First-principles data

Compound; Space group; observed; Theory; Bulk modulus K [GPa]
monoclinic BiFeO₃; Cc; BiFeO3 (R3c): bulk modulus = 100 GPa (powder, synchrotron XRD in a diamond anvil cell at room temperature); r2SCAN+U; 79
AlB2-type ZrB₂; P6/mmm; bulk modulus = 218 GPa; r²SCAN; 243
CdSiSb2; I-42d; -; r²SCAN; 51
InAl2BiSb2; P-4m2; -; r2SCAN+rVV10; 50
monoclinic Ti₃NbMo₂C₆; C2/m; -; r²SCAN; 301
ScHf2ZrC3N; R3m; -; r²SCAN; 226
Heusler Co₂TaSn; -; -; r²SCAN; 199
tetragonal YZr₂N₃; P4/nmm; -; r²SCAN; 223
monoclinic CsInSb₄; C2; -; r2SCAN+rVV10; 16
YNb2N4; Cmcm; -; r²SCAN; 255
hexagonal DyHS; P6₃/mmc; -; r2SCAN+rVV10; 104
orthorhombic Ru₂Rh₂BeSi₂; Pnma; -; r²SCAN; 248
LuCu6Ta7O22; C2; -; r2SCAN+U; 178
trigonal Pb₃BiNiNb₃O₁₃; P3₁; -; r²SCAN; 94
orthorhombic RbNaMgBr₂Cl₂; Pmc2₁; -; r²SCAN; 24
monoclinic Gd₂CuMnO₆; P2₁/c; -; r2SCAN+U; 164
trigonal Na₂Ca₂N; P-3m1; -; r2SCAN+rVV10; 21
tetragonal AcTa₂O₆; P4/mmm; -; r2SCAN+rVV10; 215
hexagonal Cu₃Ag₃Sn₂; P-6m2; -; r²SCAN; 102
rhombohedral Sr₃SnS₄; R3m; -; r²SCAN; 45
tetragonal Sr₃LaSi₈; P-4m2; -; r²SCAN; 64
cubic Ac₃Cu₃Bi₄; I-43d; -; r²SCAN; 62
monoclinic K₅InSe₄; P2₁/c; -; r2SCAN+rVV10; 15
rhombohedral PbHfS₃; R3c; -; r2SCAN+rVV10; 75
monoclinic Mg₂Zr₂(TeO₆)(BO₃)₂; C2; -; r²SCAN; 165
MgHg3Te4; P-43m; -; r2SCAN+rVV10; 42
monoclinic (NO)F·4HF; Cc; -; r2SCAN+rVV10; 19
orthorhombic Ir₄Si; Cmmm; -; r²SCAN; 301
orthorhombic HfOCl₂; Immm; -; r2SCAN+rVV10; 46
K2HgSn; Cmcm; -; r²SCAN; 15
monoclinic SmY₂Ta₃O₁₂; C2/c; -; r²SCAN; 161
rhombohedral AgNbO₃; R3c; -; r2SCAN+rVV10; 157